We ran DFT (PBE) on Ta3VO10 (Pm, no. 6) (under biaxial strain of +2% in the (001) plane) and found that its strain energy per atom is 7.350 meV atom⁻¹ and its avg. in-plane stress (+ = tension) is 4.321 GPa.
When unstrained Na2Se (Fm-3m) is measured, the volume is 26.31 Å³/atom (diffraction). When antifluorite Na2Se (under uniaxial strain of -1% in the [001] direction) is calculated with DFT (PBEsol), the mean atomic volume is 25.8 Å³ per atom.
We ran GW (G₀W₀@PBE) on Tl3NbSe4 (I-43m, no. 217) and found that its theoretical minimum vertical band gap is 2.586 eV.
When BAlP2 (R3m, no. 160) is calculated with DFT (PBEsol), the heat of formation is -0.20 eV atom⁻¹.
When NbSiC2 (P3m1) is calculated with PET-OMat-S (machine-learned potential), the mean atomic volume is 12.5 Å³ per atom.
When unstrained Sb2SeTe2 (rhombohedral tetradymite-type, R-3m) is measured, the highest zone-centre phonon is 168 cm⁻¹ (300 K, polarised micro-Raman). We ran SevenNet-0+D3(BJ) (machine-learned potential) on tetradymite-type Sb2SeTe2 (+2.25% axial strain along [11-20] at fixed cross-section) (remark: without LO-TO splitting) and found that its highest optical phonon frequency at Γ is 171 1/cm.
When RbNiBiF6 (Imma, no. 74) is calculated with r2SCAN meta-GGA, the net magnetization is 0.00 μB/atom.
Measurements on La2O3 (P-3m1) find a static permittivity of 30 (hexagonal). When hexagonal La2O3 (P-3m1, no. 164) is calculated with DFT (PBEsol), the total (electronic + ionic) dielectric constant is 26.2.
We ran PBE+U on KMn2F6 (Imma, no. 74) and found that its largest atomic spin magnetic moment is 4.600 μB.
When ScHS2 (Cmc2_1, no. 36) is calculated with DFT-LDA (remark: doubtful: it includes the strain energy of another functional's geometry), the heat of formation is -1.39 eV atom⁻¹.
We ran DFT-LDA on Cs2PbSnI6 (Pmc21) (-0.75% biaxial strain in the (001) plane) and found that its conduction-band effective mass is 0.46 m0.
When Hf2ZrCN2 (C2, no. 5) (Imm2 ordered phase) is calculated with r2SCAN meta-GGA (remark: doubtful: it includes the strain energy of another functional's geometry), the total-energy difference E − E(ordered C2) is 0.606 meV atom⁻¹.
We ran r2SCAN meta-GGA on ordered AlP0.25As0.75 (P-43m, no. 215) (under uniaxial strain of -1% in the [001] direction) and found that its strain energy per atom is 0.577 meV atom⁻¹ and its uniaxial stress (tension positive) is -0.816 GPa.
We ran DFT-LDA on Sn4Ge7Si (P3m1, no. 156) (under biaxial strain of -1.6% in the (0001) plane) and found that its strain perpendicular to the (0001) plane is 0.774 %.
When PdNi3Si4 (Pm, no. 6) (under biaxial strain of +3% in the (001) plane) is calculated with DFT-LDA, the largest Si–ligand distance in the first coordination shell is 2.846 Å and the strain perpendicular to the (001) plane is -3.193 %.
When SrSc2TiO6 (P4/mmm, no. 123) is calculated with DFT (PBEsol) (remark: doubtful: the gap is so narrow that the bands may be inverted), the direction-averaged hole mass mh (harmonic mean) is 0.716 m0.
Measurements on AgAl (R-3m) find a volume of 17.18 Å³/atom (diffraction). When AgAl (P-6m2) is calculated with DFT (PBE), the mean atomic volume is 16.9 Å³ per atom.
When B1 ScN (under biaxial strain of +1% in the (001) plane) is calculated with DFT (PBEsol), the min. optical phonon freq. at Γ (imag. as negative) is 275.2 1/cm.
When GaBS2 (P-6m2, no. 187) (under biaxial strain of +2.4% in the (0001) plane) is calculated with DFT-LDA, the mean atomic volume is 17.2 Å³ per atom.
When Pt (Fm-3m, no. 225) is calculated with DFT (PBE) (remark: doubtful), the density of states N(E) averaged over approximately EF ± 0.2 eV is 1.865 states/eV per atom.
When ordered AlSe0.5S0.5 (P3m1, no. 156) (at p = 4.5 GPa) is calculated with PBE0, the theoretical energy gap is 2.30 eV.
We ran DFT (PBEsol) on ordered Si0.5Ge0.25Sn0.25 (Pmm2, no. 25) and found that its largest Sn–ligand distance in the first coordination shell is 2.596 Å.
We ran r2SCAN meta-GGA on ordered Sc0.625Al0.375N (P-6m2, no. 187) (P-6m2-ordered, unlike-pair fraction 25%) and found that its heat of formation is -1.81 eV atom⁻¹.
When VPtS4 (P2/m, no. 10) is calculated with PBE+D3(BJ), the mean atomic volume is 17.4 Å³ per atom.